Sn3HfO8 (space group C2/m, no. 12), constrained to the Sn3GeO8 lattice by DFT (PBEsol) => computed band-gap energy 2.70 eV
YRu2GeSi (space group I4mm, no. 107), ε_biax = +1% in the (001) plane by PET-OMat-S (machine-learned potential) (remark: without LO-TO splitting) => highest-frequency Γ mode without LO–TO splitting 380 cm⁻¹
L12 Pt3Pb (space group Pm-3m, no. 221) by HSE06 hybrid DFT => volume 17.0 Å^3/atom; vs lab value: volume = 16.71 Å³/atom (diffraction)
In4NSbPAs (space group Cm, no. 8), +0.75% uniaxial deformation along [010] by r2SCAN meta-GGA => unit-cell edge length a 13.72 angstrom, unit cell dimension b 4.182 angstrom, unit-cell edge length c 7.222 angstrom, density ρ 5.723 g/cc, average nearest-neighbor distance 2.424 angstrom, shortest P nearest-neighbour distance 2.552 angstrom
ScPO3 (space group R3m) by r2SCAN meta-GGA => ε_s 8.7
La2W4SiGe3C2 (space group I4mm, no. 107), +1.6% uniaxial deformation along [110] by PET-MAD-S 1.6 (machine-learned potential) => strain-induced change in total energy 4.437 meV per atom, σ (uniaxial, tension positive) 5.274 GPa
ScMo2Al4 (space group I4/mmm, no. 139) by WC => formation energy -0.37 eV per atom
Cs2Ag2HfSe2S2 (space group C2) by rSCAN (remark: doubtful: it includes the strain energy of another functional's geometry) => E_mix (ref. Cs2Ag2HfSe4 and Cs2Ag2HfS4, both C222) 1.221 meV per atom
Ag2Hf2NbPO10 (space group C2) by DFT (PBEsol) => maximum zone-centre phonon frequency ω_max of the modelled cell 1009 cm⁻¹
Li4CuNBrCl (space group Imm2), -1% biaxial strain in the (010) plane by evGW@r2SCAN => computed min. direct gap 2.624 eV
LaPd2Ga (space group P63/mmc) by DFT-LDA => electronic DOS in a window of about ±0.2 eV centered on the Fermi energy 0.496 states/eV per atom
GaPOS3 (space group P1) by G0W0+BSE => exciton binding energy (lowest direct state) 0.609 eV, energy of the first bright exciton 4.790 eV, refractive index at 589 nm including excitonic effects 2.221
Y2AsN (space group P4/mmm, no. 123), under an applied pressure of 5 GPa by HSE06 hybrid DFT => computed band-gap energy 0.00 eV
IrAgTe4 (space group P2/m), at 1 GPa by BLYP (remark: without LO-TO splitting) => highest-frequency Γ mode without LO–TO splitting 176 cm⁻¹
SrCaNBr (space group P63mc, no. 186) by v2-sregTM => computed band-gap energy 2.28 eV
LaScGeO5 (space group C2/c, no. 15) by WC => electron effective mass m* 0.50 m0